Simulation summary

* Al3PAs2 [Imm2]: PBEsol mean atomic volume 22.1 Å^3/atom
* BeTe [F-43m]: PET-OMAD-S (machine-learned potential) G_Hill 38.35 GPa, Hill-averaged Young's modulus 94.35 GPa, elastic constant C11 94.39 GPa, elastic constant C12 40.23 GPa, elastic constant C44 48.42 GPa, Hill-averaged Poisson ratio 0.230; vs experiment: BeTe (F-43m): C11 89 GPa (film, Raman frequencies of folded acoustic phonons)
* CrMoW2N4 [Cm], biaxial ε_∥ = +1.5%, (100) plane: PBE (remark: doubtful) mean atomic volume 10.0 Å^3/atom
* Sc4CdMgO8 [F-43m]: MACE-MPA-0 (machine-learned potential) formation energy -3.19 eV atom⁻¹
* HfZrTi2Si4 [Pmmm], at 5 GPa: PET-OMat-S (machine-learned potential) mean atomic volume 15.7 Å^3/atom
* Pt2ThGe2 [P4/nmm], biaxial ε_∥ = +2%, (001) plane: PBEsol DOS near E_F (about ±0.2 eV) 0.416 states/eV per atom, average in-plane stress (tensile positive) 3.186 GPa
* Ru4GeSn [P-6m2]: MACE-MPA-0 (machine-learned potential) (remark: without LO-TO splitting) highest optical phonon frequency at Γ 259 cm-1
* Fe13Co3 [P4/mmm]: r2SCAN DOS near E_F (about ±0.4 eV) 0.496 states/eV per atom, spin polarization near the Fermi level -46.83 %, maximum atom-resolved spin moment 2.775 μ_B
* CrSbO3 [R3c]: PBE+U unit cell dimension a 5.613 Å, cell length c 14.14 Å
* rhombohedral SbI3 [R-3]: PBEsol+D3(BJ) (remark: doubtful) average electron effective mass 0.53 m0
* Rb3CrBr6 [I4/mmm]: PBEsol density 3.361 g cm⁻³, mean nearest-neighbour (NN) spacing 2.737 Å, unit cell dimension a 8.158 Å, cell length c 11.70 Å, mean first-shell distance at the Br site 2.489 Å
* HfZr2SnS8 [C2/m], +1.5% biaxial strain in the (001) plane: PBE unit cell dimension a 12.96 Å, lattice constant b 7.521 Å, cell length c 7.424 Å, density 4.143 g cm⁻³, mean nearest-neighbour (NN) spacing 2.581 Å, smallest first-neighbour distance of tin 2.606 Å
* TiS2 [P-3m1], biaxial ε_∥ = +1.2%, (0001) plane: r²SCAN+rVV10 mean atomic volume 19.6 Å^3/atom; vs experiment: unstrained TiS2 (P-3m1): volume 18.96 Å³/atom (diffraction)
* Sb2Ti2O7 [Fd-3m]: SevenNet-0 (machine-learned potential) G_Hill 64.81 GPa, Hill-averaged Young's modulus 172.2 GPa, elastic constant C11 271.0 GPa, elastic constant C12 115.0 GPa, elastic constant C44 57.24 GPa, Hill-averaged Poisson ratio 0.328
* ScInAl2O6 [R3], +1% biaxial strain in the (11-20) plane: RPBE mean atomic volume 10.6 Å^3/atom
* Al2InSc3N6 [Cm]: PBE (remark: doubtful: it includes the strain energy of another functional's geometry) formation energy -1.23 eV atom⁻¹
* Al2SbBi [Pm], Pm order with 44% unlike pairs: PET-OMat-S (machine-learned potential) formation energy -0.02 eV atom⁻¹
* Cd6S4SeTe [P3m1]: SevenNet-0 (machine-learned potential) (remark: without LO-TO splitting) highest optical phonon frequency at Γ 265 cm-1
* PbRuSr2O6 [I4/m]: PBE mean atomic volume 14.8 Å^3/atom
* CuBaO2 [Cmcm]: PBE mean atomic volume 17.2 Å^3/atom
* Al8Te3Se3S2 [P3m1]: r²SCAN+D4 computed energy band gap 1.01 eV
* Pb6PAs3 [R-3m], biaxial ε_∥ = +1%, (0001) plane: LAK (remark: doubtful: the k-mesh, or the interpolation on it, may be too coarse) density of states at the Fermi energy 0.091 states/eV per atom
* TiHfGeSi3 [C2]: r2SCAN DOS near E_F (about ±0.2 eV) 0.325 states/eV per atom
* AlGaIn2N4 [I-4], [100]–[001] shear strain: +1.5%: HSE06@PBE computed minimum direct energy gap 2.016 eV